Simulation summary

| crystal | space group | system | functional | result | experiment |
|---|---|---|---|---|---|
| MgZn5S4Se2 | P3m1 | +1% (0001) biaxial strain | DFT (r2SCAN) | lattice parameter along the a axis 3.937 Å; unit-cell parameter c 19.13 Å; density 4.123 g/cc; average nearest-neighbour interatomic distance 2.376 Å; distance from selenium to the closest atom in its first coordination shell 2.432 Å; longest Se–neighbour distance in the first coordination sphere 2.491 Å | - |
| Al2NP | R3m | -1.2% (0001) biaxial strain | r²SCAN+D3(BJ) | lattice parameter along the a axis 3.401 Å; unit-cell parameter c 17.39 Å; density 2.830 g/cc; average nearest-neighbour interatomic distance 2.011 Å; distance from phosphorus to the closest atom in its first coordination shell 2.226 Å; longest P–neighbour distance in the first coordination sphere 2.325 Å | - |
| Ba3GaO5 | I4/mcm | - | DFT (r2SCAN) | lattice parameter along the a axis 7.224 Å; unit-cell parameter c 11.85 Å; density 6.030 g/cc; average nearest-neighbour interatomic distance 2.233 Å; avg. distance from Ga to its 4 NNs 1.847 Å | - |
| BiAlF6 | R-3 | at 4 GPa | hybrid DFT (HSE06) | lattice parameter along the a axis 5.020 Å; unit-cell parameter c 14.11 Å; density 5.662 g/cc; average nearest-neighbour interatomic distance 1.855 Å; distance from bismuth to the closest atom in its first coordination shell 2.264 Å; longest Bi–neighbour distance in the first coordination sphere 2.264 Å | - |
| 1T-HfS2 | P-3m1 | under uniaxial strain of +2% in the [1-100] direction | r²SCAN+D3(BJ) | lattice parameter along the a axis 3.671 Å; unit-cell parameter c 5.843 Å; density 5.977 g/cc; average nearest-neighbour interatomic distance 2.535 Å; distance from sulfur to the closest atom in its first coordination shell 2.535 Å; longest S–neighbour distance in the first coordination sphere 2.553 Å | unstrained HfS2 (P-3m1): a = 3.635, c = 5.856 Å; unstrained HfS2 (hexagonal, P-3m1): density 6.03 g/cm³ (theoretical density) |
| CdZn5SSe5 | Cm | - | hybrid DFT (HSE06) | lattice parameter along the a axis 15.03 Å; lattice parameter b 4.037 Å; unit-cell parameter c 9.655 Å; density 5.098 g/cc; average nearest-neighbour interatomic distance 2.444 Å; lattice angle β of the conventional cell 105.6 degrees | - |
| TlHF2 | R-3m | under uniaxial strain of +0.5% in the [0001] direction | DFT (r2SCAN) | lattice parameter along the a axis 4.269 Å; unit-cell parameter c 14.76 Å; density 5.204 g/cc; average nearest-neighbour interatomic distance 1.552 Å; distance from thallium to the closest atom in its first coordination shell 2.797 Å; longest Tl–neighbour distance in the first coordination sphere 2.797 Å | - |
| Pb4S2SeTe | P4mm | - | DFT (r2SCAN) | lattice parameter along the a axis 4.365 Å; unit-cell parameter c 12.58 Å; density 7.616 g/cc; average nearest-neighbour interatomic distance 2.905 Å | - |
| VFeSb | P6_3/mmc | under uniaxial strain of +3% in the [1-100] direction | DFT-PBEsol | lattice parameter along the a axis 4.417 Å; unit-cell parameter c 5.171 Å; density 8.901 g/cc; average nearest-neighbour interatomic distance 2.536 Å; distance from antimony to the closest atom in its first coordination shell 2.512 Å; longest Sb–neighbour distance in the first coordination sphere 2.866 Å | - |
| Sn2GeSi | P3m1 | - | DFT (r2SCAN) | lattice parameter along the a axis 4.272 Å; unit-cell parameter c 14.17 Å; density 5.015 g/cc; average nearest-neighbour interatomic distance 2.573 Å | - |
| MoRuNi2 | Pmm2 | - | DFT (r2SCAN) | lattice parameter along the a axis 2.654 Å; lattice parameter b 4.164 Å; unit-cell parameter c 4.503 Å; density 10.49 g/cc; average nearest-neighbour interatomic distance 2.525 Å | - |
| BaTiAs2 | P6_3/mmc | - | DFT (r2SCAN) | lattice parameter along the a axis 3.964 Å; unit-cell parameter c 14.49 Å; density 5.642 g/cc; average nearest-neighbour interatomic distance 2.800 Å; distance from arsenic to the closest atom in its first coordination shell 2.660 Å; longest As–neighbour distance in the first coordination sphere 2.660 Å | - |
| Al4PAs3 | R3m | +1% (0001) biaxial strain | DFT (r2SCAN) | lattice parameter along the a axis 4.017 Å; unit-cell parameter c 38.78 Å; density 3.342 g/cc; average nearest-neighbour interatomic distance 2.433 Å; distance from arsenic to the closest atom in its first coordination shell 2.457 Å; longest As–neighbour distance in the first coordination sphere 2.460 Å | - |
| RbK2LaBr6 | R3 | - | DFT (r2SCAN) | lattice parameter along the a axis 8.217 Å; unit-cell parameter c 21.43 Å; density 3.109 g/cc; average nearest-neighbour interatomic distance 3.062 Å | - |
| PbBiO2F | P2_1/m | - | DFT-PBEsol | lattice parameter along the a axis 6.565 Å; lattice parameter b 3.839 Å; unit-cell parameter c 7.685 Å; density 8.568 g/cc; average nearest-neighbour interatomic distance 2.358 Å; lattice angle β of the conventional cell 110.8 degrees | - |
| CsOsF6 | R-3m | - | hybrid DFT (HSE06) | lattice parameter along the a axis 8.153 Å; unit-cell parameter c 8.257 Å; density 4.582 g/cc; average nearest-neighbour interatomic distance 2.045 Å | - |
| PdNi2Ge4 | R-3m | +4.5% (0001) biaxial strain | DFT (r2SCAN) | lattice parameter along the a axis 3.981 Å; unit-cell parameter c 24.75 Å; density 7.542 g/cc; average nearest-neighbour interatomic distance 2.466 Å; distance from germanium to the closest atom in its first coordination shell 2.400 Å; longest Ge–neighbour distance in the first coordination sphere 3.002 Å | - |
| Hf2MoPd | P4/mmm | - | DFT (r2SCAN) | lattice parameter along the a axis 3.323 Å; unit-cell parameter c 6.543 Å; density 12.85 g/cc; average nearest-neighbour interatomic distance 2.847 Å | - |
| CuPS3 | P4_2/mnm | - | DFT (r2SCAN) | lattice parameter along the a axis 5.318 Å; unit-cell parameter c 14.90 Å; density 3.005 g/cc; average nearest-neighbour interatomic distance 2.094 Å; distance from sulfur to the closest atom in its first coordination shell 2.022 Å; longest S–neighbour distance in the first coordination sphere 2.284 Å | a = 5.256, c = 15.066 Å (X-ray diffraction) |
| AuCd-type MoPt | - | - | DFT (r2SCAN) | lattice parameter along the a axis 4.476 Å; lattice parameter b 2.729 Å; unit-cell parameter c 4.954 Å; density 15.97 g/cc; average nearest-neighbour interatomic distance 2.729 Å; distance from molybdenum to the closest atom in its first coordination shell 2.729 Å | a = 4.475, b = 2.729, c = 4.914 Å (on the paper's own axes); MoPt (phase not stated): density 15.7 g/cm³ (approximate) |
| Ca3SeC3 | P-6m2 | under uniaxial strain of -2.25% in the [0001] direction | hybrid DFT (HSE06) | lattice parameter along the a axis 4.090 Å; unit-cell parameter c 9.033 Å; density 2.985 g/cc; average nearest-neighbour interatomic distance 2.114 Å; distance from selenium to the closest atom in its first coordination shell 2.944 Å; longest Se–neighbour distance in the first coordination sphere 2.944 Å | - |
| In2BiSbS6 | Pmn2_1 | -0.75% (100) biaxial strain | hybrid DFT (HSE06) | lattice parameter along the a axis 3.897 Å; lattice parameter b 9.310 Å; unit-cell parameter c 13.53 Å; density 5.092 g/cc; average nearest-neighbour interatomic distance 2.551 Å; distance from sulfur to the closest atom in its first coordination shell 2.467 Å | - |
| MgCdZn3O5 | Imm2 | - | DFT (r2SCAN) | lattice parameter along the a axis 3.281 Å; lattice parameter b 3.284 Å; unit-cell parameter c 23.37 Å; density 5.444 g/cc; average nearest-neighbour interatomic distance 1.995 Å | - |
| PtNiGeSi | Pmm2 | at 2.5 GPa | DFT (r2SCAN) | lattice parameter along the a axis 3.351 Å; lattice parameter b 3.377 Å; unit-cell parameter c 4.835 Å; density 10.76 g/cc; average nearest-neighbour interatomic distance 2.342 Å; distance from platinum to the closest atom in its first coordination shell 2.354 Å | - |